First-principles data

1. CrBO3 (R-3c): r²SCAN volume per atom 8.6 Å3/atom; vs measured: volume 8.59 Å³/atom (diffraction)